Crystal	Symmetry	experiment	Functional	Result
MnTiCl4	Imma	-	r²SCAN+U	calculated density 2.80 g cm⁻³; decomposition energy ΔEd (compound minus competing phases) 7 meV atom⁻¹
Cs2AgGaF6	No. 225	-	r2SCAN	calculated minimum direct energy gap 3.42 eV
K2Mn3FeAs4	No. 132	-	r2SCAN	magnetization M 0.00 μ_B/atom
CoCrCl4	No. 18	-	r²SCAN+U+rVV10	calculated density 3.34 g cm⁻³; decomposition energy ΔEd (compound minus competing phases) 45 meV atom⁻¹
Ac4BiO4Br	No. 8	-	r²SCANh	calculated minimum direct energy gap 2.11 eV; calculated density 7.95 g cm⁻³; decomposition energy ΔEd (compound minus competing phases) 45 meV atom⁻¹
Nb2SiTe4	No. 14	band gap = 0.39 eV (monoclinic layered, 77 K, scanning tunnelling spectroscopy)	HSE06	calculated band gap 0.35 eV
As2Te9Cl4	C2	-	r²SCAN+D4	volume 34.7 Å^3/atom
LuHO	F-43m	-	r2SCAN	volume 11.4 Å^3/atom
V2O5	No. 146	V2O5 (Pmmn): band gap = 2.2 eV (indirect)	r²SCAN+U	calculated band gap 3.44 eV
KMnHP3O10	No. 2	-	r²SCAN+U	volume 13.2 Å^3/atom
CuAlSnSe4	I-4	-	HSEsol	magnetization M 0.00 μ_B/atom
CeFeO3	Pnma	-	r²SCANh	volume 11.9 Å^3/atom
La3O3(BO3)	R-3	-	r2SCAN	formation energy -3.31 eV per atom
Li3PO4	No. 215	Li3PO4 (Pnma): volume = 9.93 Å³/atom (diffraction); Li3PO4 (phase not stated): formation enthalpy = -2095.8 kJ/mol (298.15 K)	a learned potential, on a structure that the potential relaxed and DFT didn't	MLIP-relaxed volume (no DFT relaxation) 9.39 Å^3/atom; energy of formation ΔEf from a machine-learned interatomic potential at the geometry optimized with that potential rather than DFT -2.671 eV per atom; ML-potential decomposition energy (negative if stable, structure relaxed by the potential and not by DFT) 51 meV atom⁻¹
Ba2BiTaO6	No. 87	Ba2BiTaO6 (R-3): band gap = 3.2 eV (film, 40 nm, optical absorption)	an optimally tuned hybrid with spin-orbit coupling	calculated band gap 3.41 eV
Fe8Ir3Al	Imm2	-	r2SCAN	volume 12.7 Å^3/atom